We ran PET-OMAD-S (machine-learned potential) on Ge3Si (C2/m) and found that its average volume per atom is 22.0 Å^3/atom. When CoPt3 (Pm-3m) is calculated with PET-OMat-S (machine-learned potential), the average volume per atom is 14.6 Å^3/atom. Measurements on it find a volume of 14.06 Å³/atom (diffraction). When LiVTe2 (P63/mmc) (-1% biaxial strain in the (0001) plane) is calculated with GGA-PBEsol, the average volume per atom is 20.6 Å^3/atom. When SrIr2In2 (I4/mmm) is calculated with BLYP, the average volume per atom is 24.1 Å^3/atom. We ran GFN1-xTB (tight binding) on ordered AlP0.25As0.5Sb0.25 (I-42m) (under uniaxial strain of +2% in the [100] direction) and found that its average volume per atom is 22.4 Å^3/atom. When FeSi (Pm-3m) is calculated with r²SCAN, the average volume per atom is 10.2 Å^3/atom. We ran SevenNet-l3i5 (machine-learned potential) on Ni8Sn (I4/mmm) ((001)-plane biaxial strain: +3%) and found that its average volume per atom is 12.0 Å^3/atom. When HfSnS4 (C2/m) is calculated with HSE06+D3(BJ), the average volume per atom is 21.7 Å^3/atom.